r2SCAN meta-GGA run on AcCrO3 (Pm-3m) finished: largest atomic moment = 2.32 μB, magnetisation = 0.00 T, lead of parallel spins over the best other order = -134.6 meV per magnetic atom
r2SCAN+rVV10 run on BeTe (Pnnm) finished: volume = 23.4 Å³/atom
r2SCAN meta-GGA run on delta-strontium metasilicate finished: bulk modulus = 74 GPa [observed: SrSiO3 (Pm-3m): bulk modulus 211 GPa (diamond-anvil cell P-V data)]
HSE06 with spin-orbit coupling where it matters, at 300 K run on 1T-platinum disulfide finished: density-of-states mass of the electrons in HSE06 = 1.30 mₑ
DD-RSH-CAM run on perovskite sodium magnesium fluoride (Pnma) finished: theoretical excess of the least direct gap over the band gap by DD-RSH-CAM = 0.00 eV
DFT (PBEsol) run on TiVC2(010) surface (Pmmn) finished: work function = 4.16 eV
r2SCAN meta-GGA run on magnesium iron hydride (Mg2FeH6) (Fm-3m) finished: bulk modulus = 85 GPa [observed: bulk modulus 75.4 GPa (powder, high-pressure synchrotron X-ray diffraction)]
r2SCAN meta-GGA run on ScNbB4(10-12) surface (P6/mmm) finished: surface energy = 2.86 J/m2
Boltzmann equation in r2SCAN+U, with Cu's mass set to 23 run on CuMoO2 (R-3m), temperature: 300, mass of: Cu, mass: 23.0 finished: mean width of the phonons, as a share of their frequency, at 300 K by the Boltzmann equation in r2SCAN+U, with one element's mass changed = 0.66 %, share of the lattice thermal conductivity that is tunnelling between modes at 300 K by the Boltzmann equation in r2SCAN+U, with one element's mass changed = 0.40 %, share of the heat-carrying phonons' scattering that is by four-phonon collisions at 300 K by the Boltzmann equation in r2SCAN+U, with one element's mass changed = 18.7 %, free path beyond which half of the heat is carried at 300 K by the Boltzmann equation in r2SCAN+U, with one element's mass changed = 51.9 nm
HSE06 hybrid DFT run on Mg2AlVN4 (I-4) finished: theoretical least direct gap = 4.17 eV
r2SCAN meta-GGA run on Ga4As2O11 (P21/c) finished: theoretical least direct gap = 2.63 eV
r2SCAN meta-GGA run on LiBe2AlS4 (I-4) finished: shear modulus = 43 GPa, Young's modulus = 109 GPa
strained cells' stresses (r2SCAN) run on Ag2CuTaTe4 (P-42m), temperature: 600, bands: hse06, carriers: electrons, doping: 19 finished: longitudinal modulus, as AMSET was given it = 41 GPa
r2SCAN+U+rVV10 run on VBrF2 (C2/m) finished: theoretical excess of a free layer's least direct gap over its band gap = 0.00 eV, depth of a free layer's highest filled level below the vacuum's = 6.85 eV, step in the vacuum level across a free layer = 0.00 eV, theoretical excess of a free layer's band gap over the crystal's = 0.10 eV, net moment of a free layer = 0 μB per nm²
Meep, on r2SCAN with the gap of HSE06 run on LaAgHf2N4 (P-3m1) finished: wire-grid extinction ratio at 248 nm = 46.7 dB, wire-grid transmittance at 248 nm = 42 %
r2SCAN meta-GGA run on TaWN2 (P-6m2) finished: volume = 10.5 Å³/atom
G0W0@r2SCAN run on Pb5InTe4 (I4/mmm), start: r²SCAN finished: lifetime of electrons at 2 eV by G0W0 = 11.0 fs, inelastic mean free path of electrons at 2 eV by G0W0 = 11.5 nm, lifetime of holes at 2 eV by G0W0 = 11.9 fs, inelastic mean free path of holes at 2 eV by G0W0 = 7.9 nm, inelastic mean free path of electrons at 5 eV by G0W0 = 2.1 nm
r2SCAN meta-GGA run on Rh2Si (Fm-3m), (331) surface finished: surface energy = 2.03 J/m2
HSE06 hybrid DFT run on Ca2Pt3O8 (R-3m) finished: theoretical band gap = 2.97 eV
r2SCAN meta-GGA run on TlAg2Ga3Al4Se12 (P21) finished: density = 4.87 g/cm³, energy above competing phases = 7 meV/atom, cohesive energy = 3.56 eV/atom
r2SCAN meta-GGA run on monoclinic WO3 (P21/c), (100) surface finished: ionization potential = 8.15 eV
r2SCAN meta-GGA run on Li2AgIn2AlTe6 (I-42d) finished: formation energy = -0.67 eV/atom
r2SCAN+U run on Be3Fe2Si6O18 (P6/mcc) finished: volume = 12.2 Å³/atom
DFT (PBEsol) run on Pt2BeGa2(10-10) surface (P-3m1) finished: surface energy = 1.39 J/m2
r2SCAN meta-GGA run on Sm2GeO5 (C2/c) finished: formation energy = -3.12 eV/atom
r2SCAN meta-GGA run on Zr2NbReC4 (P63/mmc) finished: density = 9.08 g/cm³, energy above competing phases = 137 meV/atom, cohesive energy = 7.50 eV/atom, states at Fermi level = 0.26 per eV per atom
HSE06 hybrid DFT run on In3W2Se7 (P-6) finished: theoretical band gap = 1.64 eV
derived from AMSET without the carriers' screening of phonons (r2SCAN's bands fitted to HSE06's, with spin-orbit coupling), and from the phonons' Boltzmann equation (r2SCAN+rVV10) run on CaPb4Se5 (R-3m) finished: peak figure of merit with holes at 600 K for the lattice scaled from 300 K = 0.2
r2SCAN+U run on CuPdO2 (P42/mmc) finished: magnetic moment = 0.00 μB/atom
r2SCAN meta-GGA run on ScHf2ZrN4 (P4/mmm) finished: volume = 11.6 Å³/atom
HSE06 hybrid DFT run on strontium bromide (SrBr2) (P4/n) finished: theoretical least direct gap = 5.54 eV
r2SCAN meta-GGA run on BaBC7 (Amm2) finished: magnetic moment = 0.00 μB/atom